First-principles data

SnCl₂ (space group P-3m1) | LDA | calculated Eg 1.64 eV; vs measured: SnCl2 (Pnma): band gap = 3.9 eV
rock-salt MgS | PBEsol | calculated Eg 2.74 eV
HfZnO₃ (space group R3c), (11-20) in-plane biaxial strain of -1% | PBE | calculated Eg 3.45 eV
SrSbSe₂F (space group P4/nmm), (001) in-plane biaxial strain of -1.2% | PBE+D3(BJ) | calculated Eg 0.00 eV
cubic perovskite MgAgF₃ | HSE06@PBE | calculated Eg 4.09 eV
LuGe₂TaO₆ (space group P4/mmm), lattice fixed to that of TiGe₂TaO₆ | PBE | calculated Eg 0.00 eV
GaS, freestanding sheet | HSE06@PBE | calculated Eg 3.27 eV
Ta₂GeTe (space group Imm2) | PBEsol | calculated Eg 0.00 eV
MoWTa (space group Fmm2), +1.6% biaxial strain in (001), no Poisson relaxation | LDA | calculated Eg 0.00 eV
K2BiSbTe4 (space group C2/m) | PBE | calculated Eg 0.88 eV
SnSb2O6 (space group R3), +0.5% uniaxial strain along [11-20] | HSE06@PBE | calculated Eg 2.26 eV
ZnCdSeTe (space group R3m), (0001) in-plane biaxial strain of +1.6% | HSE06@PBE | calculated Eg 1.35 eV
VTiTa₂C₄ (space group P2/m), +3% biaxial strain in (001), no Poisson relaxation | LDA (VWN) | calculated Eg 0.00 eV
Al₂S₃ (space group R-3c), (0001) in-plane biaxial strain of +1% | PBE+D2 | calculated Eg 2.49 eV; vs measured: unstrained Al2S3 (P61): band gap = 4.1 eV
Rb2MgF4 (space group I4/mmm), on the lattice of K2MgF4 | PBEsol | calculated Eg 6.96 eV
NbHf₃ (space group Pmm2) | PBE | calculated Eg 0.00 eV; vs measured: Hf0.75Nb0.25 (alloy): band gap = 0 eV (a metal, no gap)
WS₂ (space group P6₃/mmc), lattice fixed to that of WSe₂ | r²SCAN+rVV10 | calculated Eg 0.63 eV; vs measured: unstrained WS2 (2H, P63/mmc): band gap = 1.35 eV (single crystal, 300 K, indirect, optical absorption)
AlCuAg₂ (space group P4/mmm), at p = 16 GPa | rSCAN | calculated Eg 0.00 eV
wurtzite MgSe (space group P63mc) | HSE06@PBE | calculated Eg 3.44 eV; vs measured: MgSe (zincblende, F-43m): band gap = 4.0 eV
TiHfPb₂O₆ (space group Amm2) | PW91 | calculated Eg 2.22 eV
cubic pyrochlore Ta₂Ca₂O₇ | HSE06@PBE | calculated Eg 4.24 eV
Y2Al3BN6 (space group P3m1) | HSE06 | calculated Eg 2.21 eV
NiLiO₂ (space group C2/m), at p = 10 GPa | PBE | calculated Eg 0.00 eV; vs measured: NiLiO2 (R-3m) at ambient pressure: band gap = 0.4 eV (powder)
wurtzite AlN | GW (G0W0 from LDA) | calculated Eg 5.69 eV; vs measured: band gap = 6.02 eV (wurtzite, 298 K)